DFT results

Within HSE06 hybrid DFT, CaEu2TaO6 in #14 is found to have a computed band gap of 0.00 eV.
Within r2SCAN+rVV10, In3ZrSe6 in #11 is found to have a computed band gap of 0.00 eV.
Bi2Sb2S3 in #166 was studied in HSE06 hybrid DFT, where its computed band gap equals 0.00 eV.
Within r2SCAN meta-GGA, ThIr3B2 in P6/mmm is found to have a computed band gap of 0.00 eV. When it is measured, the band gap is 0 eV (hP6 (CaCu5 type), a metal, no gap).
K2MnHfSe4 in #10 was studied in HSE06 hybrid DFT, where its computed band gap equals 1.36 eV.
Within HSE06 hybrid DFT, Bi2OS2 in C2/m is found to have a computed band gap of 2.03 eV. When Bi2OS2 (P4/nmm) is measured, the optical gap is 0.99 eV (from a Tauc plot that assumes a direct transition, at an unstated temperature, by diffuse reflectance, on a powder).
Within r2SCAN+rVV10, HgInS in #12 is found to have a computed band gap of 1.03 eV.
Nd2CuScS5 in Cmc21 was studied in HSE06 hybrid DFT (remark: 4f levels left out), where its computed band gap equals 0.95 eV.